First-principles data

[DFT-r2SCAN] TaMoW3 (I4mm): average volume per atom = 16.2 Å^3/atom
[mBEEF] Ba2SrLu4O9 (R3): average volume per atom = 16.0 Å^3/atom
[DFT-r2SCAN] K2LiInF6 (Fm-3m): average volume per atom = 13.8 Å^3/atom
[MACE-MPA-0+D3(BJ) (machine-learned potential)] orthorhombic InGa3AsBi3 (Amm2): average volume per atom = 30.7 Å^3/atom
[SevenNet-l3i5 (machine-learned potential)] Heusler Fe2MnGe: average volume per atom = 11.6 Å^3/atom
[OFR2] cubic potassium sodium iridium hydride (K2NaIrH6) (Fm-3m), biaxially strained by -0.8% in the (110) plane: average volume per atom = 12.4 Å^3/atom
[rVV10] cubic BN (F-43m): average volume per atom = 6.0 Å^3/atom; vs measured: volume 5.91 Å³/atom (diffraction)
[DFT-r2SCAN] monoclinic CdCN2 (C2/m): average volume per atom = 13.3 Å^3/atom; vs measured: CdCN2 (R-3m): volume 13.10 Å³/atom (diffraction)
[DFT-r2SCAN] tetragonal ordered Mg0.2Cd0.8O (I-4): average volume per atom = 15.3 Å^3/atom
[DFT-r2SCAN] hcp Pb: average volume per atom = 31.0 Å^3/atom; vs measured: volume 29.31 Å³/atom (diffraction)
[DFT-r2SCAN] tetragonal magnesium gallium tin arsenide (MgGa2SnAs4) (I-42m): average volume per atom = 25.1 Å^3/atom
[vdW-DF] tetragonal lead cadmium telluride (Pb3CdTe4) (P4/mmm): average volume per atom = 36.7 Å^3/atom
[DFT-HSE06] rhombohedral indium chromium oxide (InCrO2) (R-3m), biaxially strained by +1.5% in the (11-20) plane: average volume per atom = 12.9 Å^3/atom
[DFT-PBEsol] cubic NbCo2Zn intermetallic (Fm-3m): average volume per atom = 12.5 Å^3/atom
[optB88-vdW] FeB-type HfB: average volume per atom = 13.0 Å^3/atom
[vdW-DF2] trigonal MoVSe3Te (P3m1): average volume per atom = 24.8 Å^3/atom
[DFT-r2SCAN] ScHfZr3 (Cm): average volume per atom = 23.2 Å^3/atom
[WC] cubic ScNbV4 intermetallic (F-43m): average volume per atom = 15.4 Å^3/atom
[DFT-HSE06] cubic RhPt intermetallic (Pm-3m): average volume per atom = 14.6 Å^3/atom
[DFT-PBEsol] monoclinic ordered AlSi0.25Ge0.75P (Cm): average volume per atom = 21.1 Å^3/atom
[DFT-r2SCAN] cubic manganese gold nitride (Mn3AuN) (Pm-3m) (remark: not the ground state): average volume per atom = 13.0 Å^3/atom
[DFT-HSE06] Y2ScPt6Pd3 (C2/m), +0.75% biaxial strain in the (010) plane: average volume per atom = 16.8 Å^3/atom
[DFT (LDA)] cubic potassium silver zirconium selenide (KAg3ZrSe4) (P-43m), uniaxial strain ε = +1.6% along [110]: average volume per atom = 27.8 Å^3/atom
[PET-MAD-S 1.6 (machine-learned potential)] CdZnSeTe (P3m1), -3% biaxial strain in the (0001) plane: average volume per atom = 27.5 Å^3/atom
[DFT-r2SCAN] hexagonal AuZnGa intermetallic (P-62m): average volume per atom = 16.7 Å^3/atom
[DFT-PBEsol] TiPdGe (P-62m), +3.6% biaxial strain in the (0001) plane: average volume per atom = 15.5 Å^3/atom; vs measured: unstrained TiPdGe (P-62m): volume 15.52 Å³/atom (293 K, diffraction)
[PET-OMat-S (machine-learned potential)] tetragonal Sc2HfAg intermetallic (P4/mmm): average volume per atom = 21.7 Å^3/atom
[r2SCAN+D4] tetragonal lithium silver bismuth sulfide (Li2AgBiS4) (I-42m): average volume per atom = 22.7 Å^3/atom
[DFT-PBEsol] Mg4GeSiO8 (P3m1): average volume per atom = 10.8 Å^3/atom
[rigid-ion Morse (force field)] fluorite-type SnO2: average volume per atom = 10.9 Å^3/atom; vs measured: SnO2 (P42/mnm): volume 11.92 Å³/atom (diffraction)
[DFT-PBEsol] monoclinic zirconium selenide (ZrSe2) (P21/m): average volume per atom = 22.5 Å^3/atom
[r2SCAN+SOC] monoclinic TaW2Ru intermetallic (Pm): average volume per atom = 15.8 Å^3/atom